DFT results

| Crystal | Space group | System | Functional | Mean atomic volume [A^3/atom] | expt. |
|---|---|---|---|---|---|
| Pd2Ge | P63/mmc | - | PET-OMat-S (machine-learned potential) | 15 | - |
| NbRu₂IrO₈ | Cmm2 | +1% uniaxial strain along [001] | LDA | 11 | - |
| Ag₂InGaTe₄ | Ama2 | - | SevenNet-l3i5 (machine-learned potential) | 34 | - |
| Nb4VC5 | R-3m | at 6 GPa | PBEsol | 10 | - |
| NbMoN₂ | P6̄m2 | at 2.5 GPa | PBEsol | 10 | - |
| NbW₂Al | Fm3̄m | - | SevenNet-l3i5 (machine-learned potential) | 16 | - |
| 4H-ZnS | P63mc | - | PET-OMAD-S (machine-learned potential) | 19 | volume 19.81 Å³/atom (4-layer polytype, diffraction) |
| Si₅GeN₈ | Pm | - | SevenNet-l3i5 (machine-learned potential) | 11 | - |
| TaNbP2 | Pc | Pc order with 38% unlike pairs | PBEsol | 15 | - |
| Zr₂CoAg | Amm2 | -0.5% biaxial strain in the (010) plane | PBE | 19 | - |
| Ag2CuTi | P4/mmm | at 16 GPa | AM05 | 14 | - |
| LaZn | Pm3̄m | - | LDA | 24 | volume 26.37 Å³/atom (diffraction) |
| MoOSe | P4/nmm | - | PBE | 16 | - |
| Fe₃Co₄Ni₂Si₃ | P3̄m1 | +2% biaxial strain in the (0001) plane | MACE-MPA-0 (machine-learned potential) | 11 | - |
| Zn₂Ge₃Cu₃O₈ | P4mm | - | rev-vdW-DF2 | 14 | - |
| Ba₂SnTiO₆ | P4/mmm | -0.5% biaxial strain in the (110) plane | PET-OMat-S (machine-learned potential) | 14 | - |
| La₁₁MnNi₃Ge₆ | Cm | - | PBE | 27 | - |
| InB₅N₆ | P6̄m2 | - | r²SCAN+D3(BJ) | 11 | - |
| TaGeSi | I4mm | - | r2SCAN | 15 | - |
| TiNb₃Ru₈Al₄ | R3̄m | - | PBE | 15 | - |
| ThAl | Cmcm | - | AM05 | 26 | - |
| GeSi₅ | P3m1 | - | PET-OMat-S (machine-learned potential) | 21 | - |
| Tl₂Ga₂SbBi₃ | Pm | -3.6% biaxial strain in the (001) plane | PBEsol | 28 | - |
| CuAu-ordered AlGaN₂ | - | - | PBEsol | 11 | - |